{"compound": "GeSe2Ta", "space_group": "P-6m2, #187", "method": "PET-MAD-S 1.6 (machine-learned potential)", "remark": "without LO-TO splitting", "highest zone-center phonon [cm-1]": 268}
{"compound": "HfPd2Sb6Ta3", "space_group": "Fmm2, #42", "method": "DFT-PBEsol", "volume [Å³/atom]": 20.3}
{"compound": "AsCa2MgP", "space_group": "Cmc2_1, #36", "method": "DFT (r2SCAN)", "mean electronic relative permittivity": 7.419, "long-wavelength refractive index (mean over directions)": 2.724}
{"compound": "Rb2NaKH4", "space_group": "Cmmm", "method": "revPBE0", "computed band gap [eV]": 4.46}
{"compound": "BaPt2Zn3", "space_group": "P6/mmm, #191", "method": "DFT (LDA)", "volume [Å³/atom]": 18.4}
{"compound": "wurtzite aluminium arsenide", "space_group": "P6_3mc, #186", "system": "-2.4% [0001] uniaxial strain", "method": "DFT-PBEsol", "energy relative to the unstrained cell [meV/atom]": 5.570, "uniaxial stress, positive in tension [GPa]": -3.216}
{"compound": "Ag4CaSb2", "space_group": "R-3m", "method": "DFT (r2SCAN)", "density [g/cm³]": 7.586, "mean distance to the nearest neighbour [Å]": 2.880, "lattice constant a [Å]": 4.716, "lattice constant c [Å]": 24.38, "mean distance from the Ag site to its first shell of neighbours [Å]": 2.982}
{"compound": "MoNi", "space_group": "Pmma, #51", "method": "DFT (r2SCAN)", "formation energy [eV/atom]": 0.02}
{"compound": "Al3CaFe2", "space_group": "P4/mmm, #123", "system": "+2.25% shear, axes [110] and [001]", "method": "r2SCAN+SOC", "magnetic moment [μB/atom]": 0.76}
{"compound": "LaSb2O4I", "space_group": "P4/mmm", "method": "DFT (r2SCAN)", "lattice constant a [Å]": 3.910, "lattice constant c [Å]": 9.669, "density [g/cm³]": 6.440, "mean distance to the nearest neighbour [Å]": 2.404}
{"compound": "cubic potassium trifluorozincate", "system": "at 20 GPa", "method": "hybrid DFT (HSE06)", "computed smallest direct gap [eV]": 9.498}
{"compound": "wurtzite BeTe", "space_group": "P63mc", "method": "DFT-PBEsol", "volume [Å³/atom]": 22.1}
{"compound": "Al4As3Sb", "space_group": "Pmm2, #25", "system": "at 6 GPa", "method": "DFT-PBEsol", "computed band gap [eV]": 0.57}
{"compound": "AuInSn", "space_group": "P42/mmc", "method": "hybrid DFT (HSE06)", "remark": "doubtful: it includes the strain energy of another functional's geometry", "energy relative to the F-43m structure [meV/atom]": 4.20}
{"compound": "chalcopyrite GaInP2", "lab value": "GaInP2 (alloy, F-43m): band gap = 1.9 eV (295 K)", "method": "DD-RSH-CAM", "computed smallest direct gap [eV]": 1.879}
{"compound": "Nb2O3S", "space_group": "Pm, #6", "method": "DFT (LDA)", "density of states within about 0.4 eV of the Fermi level [states/eV per atom]": 0.494}
{"compound": "Hg4MgSTe4", "space_group": "I-4m2, #119", "system": "(001)-plane biaxial strain: +1.5%, cell clamped out of plane", "method": "B3PW91", "computed smallest direct gap [eV]": 0.556}
{"compound": "AgCsMgSe2", "space_group": "Cmme, #67", "method": "DFT (r2SCAN)", "static dielectric constant": 8.8}
{"compound": "BaGe2RhSn", "space_group": "I4mm, #107", "system": "in the BaNiSnGe2 lattice", "method": "DFT (r2SCAN)", "computed band gap [eV]": 0.00}
{"compound": "Al5As4Sb", "space_group": "I-4m2, #119", "system": "-1% [001] uniaxial strain", "method": "hybrid DFT (HSE06)", "computed smallest direct gap [eV]": 1.830}
{"compound": "Pb2Se3TeZn2", "space_group": "R3m, #160", "system": "in the Cd2Zn2Se3Te lattice", "method": "DFT (r2SCAN)", "remark": "without LO-TO splitting", "highest zone-center phonon [cm-1]": 258}
{"compound": "In2N4ScY", "space_group": "Pmm2, #25", "system": "-2% [001] uniaxial strain", "method": "DFT (r2SCAN)", "volume [Å³/atom]": 12.7}
{"compound": "LaLiS2", "space_group": "R-3m, #166", "method": "hybrid DFT (HSE06)", "volume [Å³/atom]": 23.0}
{"compound": "CsHg2Li2RbSe4", "space_group": "Cmm2, #35", "method": "DFT (r2SCAN)", "density [g/cm³]": 5.263, "mean distance to the nearest neighbour [Å]": 2.742, "lattice constant a [Å]": 6.336, "lattice constant b [Å]": 14.78, "lattice constant c [Å]": 6.399, "mean distance from the Se site to its 3 nearest neighbours [Å]": 2.586}
{"compound": "Ir4SrY", "space_group": "F-43m, #216", "system": "in the CaYIr4 lattice", "method": "N12-SX", "density of states within about 0.2 eV of the Fermi level [states/eV per atom]": 0.623}
{"compound": "D019 Co3W", "system": "(0001) biaxial strain, ε = -2%", "method": "DFT (r2SCAN)", "remark": "without LO-TO splitting", "highest zone-center phonon [cm-1]": 330}
{"compound": "GeNi2SiTi2", "space_group": "R3m, #160", "method": "hybrid DFT (HSE06)", "computed band gap [eV]": 0.94}
{"compound": "C2NRe9", "space_group": "P-62m, #189", "method": "DFT-PBEsol", "bulk modulus [GPa]": 419}
{"compound": "W3Ti", "space_group": "Pm-3n", "method": "DFT-PBEsol", "volume [Å³/atom]": 15.8}
{"compound": "AsNaS2", "space_group": "Cc, #9", "method": "DFT (r2SCAN)", "mean electronic relative permittivity": 5.085, "long-wavelength refractive index (mean over directions)": 2.255}
{"compound": "MgO4Y2", "space_group": "Cmce, #64", "method": "hybrid DFT (HSE06)", "formation energy [eV/atom]": -3.31}
{"compound": "CaBaSe2", "space_group": "R-3m", "method": "PBEsol+D3(BJ)", "volume [Å³/atom]": 29.0}